Calculated properties

At the rev-vdW-DF2 level, MnFe2Al3 [P4/mmm] (at 12 GPa) shows a N(E) within ~0.2 eV of E_F of 0.956 states/eV per atom, an electron spin polarization in an energy window around E_F of -61.75 % and a maximum atom-resolved spin moment of 1.979 μ_B.
According to HSE12s+SOC, BaCu4As2 [Cmmm] has a mean atomic volume of 19.1 Å3/atom. In experiments on BaCu4As2 (R-3m), the volume is 18.09 Å³/atom (diffraction).